DFT results

DFT (r2SCAN) run on orthorhombic Fr2Ag2ZrTe4 (space group C222, #21) finished: r2SCAN Eg w/o SOC = 1.70 eV
DFT (r2SCAN) run on BiPaO4 (space group I41/amd) finished: r2SCAN Eg w/o SOC = 2.44 eV
DFT (r2SCAN) run on monoclinic Sr3Si2As4 (space group C2/c, #15) finished: r2SCAN Eg w/o SOC = 1.20 eV
DFT (r2SCAN) run on KSnAsS5 (space group Pbam) finished: r2SCAN Eg w/o SOC = 2.06 eV [experimental value: optical gap = 2.11 eV (at an unstated temperature, by diffuse reflectance, on a powder)]